DFT results

| compound | space group | system | experimental value | theory | remark | calculated energy band gap [eV] |
|---|---|---|---|---|---|---|
| tetragonal GeIn2S | I-42d, #122 | - | - | HSE06 | - | 0.59 |
| rhombohedral ordered Sn0.25Ge0.75Te | R3m, #160 | - | - | HSE06 | - | 0.22 |
| orthorhombic CuPdTi4 | Cmmm, #65 | - | - | r²SCAN | - | 0.00 |
| SrCaF4 | I41/amd | - | - | HSE06 | - | 9.17 |
| orthorhombic GaO6Sm3 | Cmc2_1, #36 | - | - | GW (G0W0@HSE06) | 4f levels left out | 6.26 |
| trigonal CdF6FeLi | P-31c, #163 | - | - | HSE06 | - | 5.23 |
| cubic ordered HgSe0.875S0.125 | F-43m, #216 | - | - | HSE06 | - | 0.00 |
| orthorhombic O8Si2V3 | Cmce, #64 | - | - | HSE06 | - | 1.88 |
| rhombohedral BiGdO3 | R-3, #148 | - | BiGdO3 (fluorite-type cubic, Fm-3m): band gap = 2.25 eV (powder, UV-Vis diffuse reflectance) | HSE06 | - | 3.89 |
| tetragonal In5Pt | I4/mcm, #140 | spin-unpolarized | - | r²SCAN+rVV10 | - | 0.00 |
| zinc-blende BeSe | F-43m | - | band gap = 4.0 eV | HSE06 | - | 3.49 |
| cubic KO3Pa | Pm-3m, #221 | - | - | TASK | - | 3.76 |
| cubic IrSi2 | Fm-3m, #225 | - | - | r²SCAN | - | 0.00 |
| rhombohedral ordered ZnSe0.8S0.2 | R3m, #160 | - | ZnSe0.8S0.2 (P63mc): band gap = 2.84 eV (nanostructure, UV-vis absorption edge) | HSE06+D3 | - | 2.55 |
| orthorhombic Ba2P2Zn | Ibam, #72 | - | - | HSE06 | - | 1.21 |
| Cu2Ga2Te3S | C2 | - | - | HSE06 | - | 1.42 |